[LDA] BaLaO2Cl (P4mm): volume = 24.1 Å^3/atom
[Stillinger-Weber (force field)] ordered ZnS0.25Te0.75 (Amm2): volume = 26.1 Å^3/atom
[optPBE-vdW] ordered Sr0.5Ca0.5Au (Fm-3m): volume = 26.4 Å^3/atom
[r2SCAN+rVV10] TiWS2Te2 (P3m1): volume = 22.5 Å^3/atom
[PET-OMat-S (machine-learned potential)] Cd3Zr (P4/mmm): volume = 21.7 Å^3/atom [measured: volume 20.99 Å³/atom (diffraction)]
[r2SCAN] AuPdSn (Imm2): volume = 20.0 Å^3/atom
[PBEsol] Mg3ZnSi2O8 (Cm): volume = 8.8 Å^3/atom
[optB86b-vdW] TiVCo2Sb2 (P-4m2): volume = 16.5 Å^3/atom